We ran PET-OMat-S (machine-learned potential) on V3Mo2 (space group R-3m, no. 166) (uniaxial strain ∥ [0001]: -0.75%) (remark: without LO-TO splitting) and found that its highest Γ-point phonon frequency is 261 1/cm. When Cs2KRbAu4Se4 (space group Imm2, no. 44) (uniaxial strain ∥ [100]: +1%) is calculated with HISS, the calculated energy gap is 2.87 eV. We ran EDIP (force field) on 3C-silicon carbide (space group F-43m, no. 216) ((111) biaxial strain, ε = +1%) (remark: without LO-TO splitting) and found that its highest Γ-point phonon frequency is 1091 1/cm. Experiment gives unstrained SiC (3C (zinc blende), F-43m) a highest zone-centre phonon of 797.5 cm⁻¹ (292 K, FTIR reflectance). We ran HSE06 on CuAlTe2 (space group I-42d) (+3% biaxial strain in the (100) plane, other dimensions held) and found that its calculated minimum direct band gap is 1.938 eV, its strain-induced change in total energy is 16.84 meV atom⁻¹ and its average in-plane stress (tensile positive) is 3.036 GPa. Measurements on unstrained CuAlTe2 (I-42d) find a band gap of 2.06 eV. We ran LDA on BaSrSe2O6 (space group R-3, no. 148) and found that its E_f is -1.96 eV/atom. We ran PBEsol on Na2CaCd2Te4 (space group C2/m, no. 12) and found that its CBM effective mass is 0.18 m_0. When TiNbF6 (space group Fm-3m, no. 225) is calculated with PBEsol, the bulk modulus K is 106 GPa. We ran GW (G0W0@PBE) on Ga5B3P8 (space group R3m, no. 160) and found that its calculated energy gap is 1.44 eV.